First-principles data

monoclinic SrMg<sub>3</sub>GeN<sub>4</sub> (Cm) | r²SCAN | net spin moment: 0.00 μB/atom
trigonal Sc<sub>2</sub>Pd<sub>3</sub>Ga (P-3m1) | r²SCAN | mean atomic volume: 16.6 A^3/atom
hexagonal NaHgIn (P-6m2), (10-12) face | r²SCAN | specific surface energy: 0.41 J m⁻²
Ti6Pb2O (P-3m1) | r²SCAN | mean atomic volume: 16.6 A^3/atom
Ca3FeRhO6 (R-3c) | HSE06, on the structure from r2SCAN | optical dielectric constant: 4.60
Nb5Ga (Cmmm), (110) surface | r²SCAN | workfunction: 4.20 eV
rutile germanium dioxide | r2SCANh | static dielectric constant ε<sub>0</sub>: 12.4 [observed: static permittivity 14.5 (single crystal, in the basal plane, infrared reflectance)]
hexagonal La<sub>5</sub>Si<sub>3</sub>O<sub>13</sub> (P6<sub>3</sub>/m), (10-11) face | r²SCAN | specific surface energy: 0.81 J m⁻²
tetragonal VFe<sub>4</sub>Co (P4/mmm), (110) face | r²SCAN | specific surface energy: 2.57 J m⁻²
layered LiCrO2 (R-3m) | r2SCAN+U | largest local moment: 2.41 μ_B | saturation magnetization: 0.00 T | E(lowest non-FM order) − E(FM): -45 meV per magnetic atom [observed: ordered moment 2.68 μB (for Cr, give or take 0.13)]
cubic MgPdTe (F-43m) | r2SCAN+rVV10 | net spin moment: 0.00 μB/atom
orthorhombic BaHgS<sub>2</sub> (Pmc2<sub>1</sub>) | r²SCAN | lattice thermal conductivity along the a axis at room temperature from the Boltzmann transport equation with r2SCAN: 1.26 W/m·K | lattice thermal conductivity along the b axis at room temperature (BTE, r2SCAN): 0.72 W/m·K | c-axis phonon thermal conductivity κ<sub>ph</sub> at room temperature (Boltzmann transport equation, r²SCAN meta-GGA): 0.90 W/m·K | r2SCAN BTE mean free path Λ<sub>50</sub> at 50% thermal conductivity accumulation at room temperature: 10.7 nm | mean κ<sub>lat</sub> at room temperature with no phonon–isotope scattering (r2SCAN phonon BTE): 0.97 W/m·K | four-phonon contribution to the total scattering rate of heat-carrying phonons at room temperature (BTE, r2SCAN): 12.9 %